* BaPt3Cu2 (space group P6/mmm): DFT (r2SCAN) density of states within about 0.2 eV of the Fermi level 0.455 states/eV per atom
* Pd3Pt3Cu2 (space group Immm): HISS density of states within about 0.4 eV of the Fermi level 0.625 states/eV per atom, highest zone-centre vibration of the computed cell 231.9 cm⁻¹, energy of mixing from Pt3Cu and Pd3Cu in the P4/mmm structure -7.941 meV/atom
* TiIrMgAl (space group F-43m), on the lattice of TiIrZnAl: hybrid DFT (HSE06) calculated band gap 1.64 eV
* LuMgNO (space group P4/mmm), +3% (110) biaxial strain: optB86b-vdW energy relative to the unstrained cell 22.99 meV/atom, mean in-plane stress, positive in tension 9.758 GPa
* reidite (ZrSiO4) (space group I41/a), +2.4% biaxial strain in the (001) plane: PET-OMAD-S+D3(BJ) (machine-learned potential) (remark: without LO-TO splitting) highest zone-center phonon 837 cm⁻¹; vs measured: unstrained ZrSiO4 (I41/a): highest zone-centre phonon 887 cm⁻¹ (298 K, Raman)
* Nb5Ag (space group P4/mmm): DFT (r2SCAN) density of states within about 0.2 eV of the Fermi level 0.960 states/eV per atom
* Cs2GeF2Cl4 (space group I4/mmm), under an applied pressure of 2 GPa: DFT (r2SCAN) volume 25.2 Å³ per atom
* Pt2CuAg5 (space group I4/mmm): EAM (force field) bulk modulus 148 GPa
* ordered Bi2S2.5Te0.5 (space group C2/m): DFT (PBEsol) volume 30.0 Å³ per atom
* Nb2W2C3 (space group R3m): DFT (PBEsol) phonon-limited resistivity at 300 K 45.5 μΩ cm
* TaNb2MoCo2 (space group Fmm2): r²SCAN+rVV10 density of states within about 0.2 eV of the Fermi level 0.871 states/eV per atom
* VRuPtAu (space group Pmmm), +1.5% (100) biaxial strain: PBEsol+DMFT largest lasting moment of a d shell in the paramagnet 0.729 μB, largest instantaneous moment of a d shell 1.997 μB, mass enhancement of the quasiparticles 1.525
* LaMn2Ga2 (space group I4/mmm): DFT (PBEsol) (remark: not the ground state) magnetic moment 0.96 μB per atom
* Ga2PSb (space group R3m), +2.4% biaxial strain in the (0001) plane: BEEF-vdW lowest optical phonon at the zone centre (negative if imaginary) 28.98 cm⁻¹
* EuAgTeF (space group P4/nmm): BEEF-vdW formation energy -1.94 eV per atom
* RbLiMgO2 (space group C2/m): TASK (remark: doubtful) hole mass (harmonic mean over directions) 3.730 m_e
* SBr (space group Aea2), under an applied pressure of 4 GPa: r²SCAN+D3(BJ) volume 23.5 Å³ per atom; vs measured: SBr (Aea2) at ambient pressure: volume 30.02 Å³/atom (diffraction)
* B1 CaTe: DFT (LDA) bulk modulus 45 GPa; vs measured: bulk modulus 41.8 GPa (high-pressure X-ray diffraction)
* BaPt2Sn2 (space group I4/mmm): hybrid DFT (HSE06) density of states within about 0.2 eV of the Fermi level 0.449 states/eV per atom
* Ba5Ta4O15 (space group P-3m1), +1.6% uniaxial deformation along [1-100]: hybrid DFT (HSE06) lattice constant a 5.853 Å, lattice constant c 11.81 Å, density 7.899 g/cm³, mean distance to the nearest neighbour 2.090 Å, shortest distance from Ta to its first shell of neighbours 1.846 Å, longest distance from Ta to its first shell of neighbours 2.097 Å; vs measured: unstrained Ba5Ta4O15 (P-3m1): a = 5.79, c = 11.802 Å (powder XRD)
* InAl4P5 (space group I-4): SevenNet-l3i5 (machine-learned potential) (remark: without LO-TO splitting) highest zone-center phonon 400 cm⁻¹
* SrCa2As2 (space group P-3m1), in the SrCa2P2 lattice: DD-r²SCANH calculated band gap 2.52 eV
* ordered GaP0.8As0.2 (space group R3m), in the Ga5P4Sb lattice: HISS calculated smallest direct gap 2.376 eV; vs measured: GaP0.8As0.2 (alloy, F-43m): smallest direct gap 2.44 eV (polycrystal, 1e+17 carriers per cm³, 300 K, electroreflectance)
* RbTlSe (space group R3m): vdW-DF-C09 calculated smallest direct gap 1.838 eV
* purple plague (AuAl2) (space group Fm-3m): DFT (PBEsol) formation energy -0.46 eV per atom; vs measured: formation enthalpy -30.2 kcal/mol (298 K)
* Li2HgSiTe4 (space group I-42m): DFT (PBEsol) (remark: doubtful) static dielectric constant 12.9
* rutile-type OsO2: DFT (PBEsol) Drude plasma energy (mean over directions) 3.462 eV, Drude plasma energy (in the basal plane) 3.501 eV, Drude plasma energy (along c) 3.382 eV, resistivity times mean free path, ρλ (mean over directions) 15.13 10⁻¹⁶ Ω m², resistivity times mean free path, ρλ (in the basal plane) 14.80 10⁻¹⁶ Ω m², resistivity times mean free path, ρλ (along c) 15.83 10⁻¹⁶ Ω m²
* CsKNaAs (space group P-3m1): MACE-MPA-0 (machine-learned potential) formation energy -0.36 eV per atom
* TaMnIrAl (space group F-43m), +1.5% uniaxial strain along [111], other dimensions held: r²SCAN50 calculated smallest direct gap 3.972 eV, energy relative to the unstrained cell 4.960 meV/atom, uniaxial stress, positive in tension 7.752 GPa
* L12 ZnPt3 (space group Pm-3m), in the MnPt3 lattice: DFT (PBEsol) lowest optical phonon at the zone centre (negative if imaginary) 112.2 cm⁻¹
* Zn2Cd2OTe3 (space group C2): hybrid DFT (HSE06) formation energy -0.67 eV per atom
* Cs2AuBr (space group Cmcm): PET-MAD-S 1.6 (machine-learned potential) shear modulus (Hill average) 4.95 GPa, Young's modulus (Hill average) 12.86 GPa, Poisson's ratio (Hill average) 0.299, longitudinal speed of sound in a polycrystal 1.849 km/s, transverse speed of sound in a polycrystal 0.989 km/s, elastic Debye temperature 92.77 K